First-principles data

1. silver palladium fluoride Ag4PdF5 (I4/m): r2SCAN Pd–F nearest-neighbor distance 2.07 Å, Ag–F nearest-neighbor distance 2.41 Å
2. Rb6HCl2F3 (C2/m): r2SCAN+rVV10 V_zz at the H nucleus 0.023 ×10²¹ V/m², EFG asymmetry parameter η at the H site 0.76, magnitude of e²qQ/h at the H site 0.0016 MHz, highest ν_NQR(H) 0.0015 MHz, V_zz at the Cl nucleus 1.07 ×10²¹ V/m², EFG asymmetry parameter η at the Cl site 0.22
3. vanadium rhenium oxide VRe2O9 (Cmc21): r2SCAN+U+rVV10 volume per atom 14.9 A^3/atom; vs lab value: volume = 15.43 Å³/atom (293 K, diffraction)
4. TlPbGeCl5 (C2/c): r2SCAN+rVV10 volume per atom 31.0 A^3/atom
5. Mn8N (P42/mnm): r2SCAN V_zz at the N nucleus 1.15 ×10²¹ V/m², EFG asymmetry parameter η at the N site 0.33, magnitude of e²qQ/h at the N site 0.570 MHz, highest ν_NQR(N) 0.475 MHz
6. niobium germanide Nb5Ge (Cmmm): r2SCAN 4d-projected electron count per Nb site in the occupied bands 4.2, barycentre of the filled part of the Nb 4d band referenced to the Fermi energy -1.87 eV, 4s-projected electron count per Ge site in the occupied bands 1.3, barycentre of the filled part of the Ge 4s band referenced to the Fermi energy -9.38 eV, 4p-projected electron count per Ge site in the occupied bands 3.0, barycentre of the filled part of the Ge 4p band referenced to the Fermi energy -3.36 eV
7. Sc2Pt2In intermetallic (Immm): r2SCAN 5p-projected electron count per In site in the occupied bands 2.6, barycentre of the filled part of the In 5p band referenced to the Fermi energy -3.13 eV
8. K2Ru(SO4)2·6H2O (P21/c): r2SCAN V_zz at the K nucleus 0.73 ×10²¹ V/m², EFG asymmetry parameter η at the K site 0.43, magnitude of e²qQ/h at the K site 1.06 MHz, highest ν_NQR(K) 0.548 MHz, V_zz at the Ru nucleus -3.33 ×10²¹ V/m², EFG asymmetry parameter η at the Ru site 0.44
9. ordered Zr0.5Ti2.5Ru2 (P4/mmm): r2SCAN Ti–Ru nearest-neighbor distance 2.64 Å, Zr–Ti nearest-neighbor distance 2.99 Å
10. La3Cu9In2 intermetallic (Immm): r2SCAN imaginary part of the dielectric constant due to interband transitions at 0.5 eV 105, imaginary part of the dielectric constant due to interband transitions at 0.75 eV 60, imaginary part of the dielectric constant due to interband transitions at 1 eV 43, imaginary part of the dielectric constant due to interband transitions at 1.25 eV 33, imaginary part of the dielectric constant due to interband transitions at 1.5 eV 25, imaginary part of the dielectric constant due to interband transitions at 2 eV 16
11. YIr6Ge3Si (P-6m2): r2SCAN mean atoms-in-molecules (AIM) basin volume for Y 14.3 Å3, mean atoms-in-molecules (AIM) basin volume for Ir 18.2 Å3, mean atoms-in-molecules (AIM) basin volume for Ge 12.7 Å3, mean atoms-in-molecules (AIM) basin volume for Si 7.3 Å3
12. Sb3Te2S8 (C2/m): r2SCAN+rVV10 real part ε_1 of the complex permittivity for 633 nm light 8.8, optical dielectric constant (imaginary part, 633 nm) 11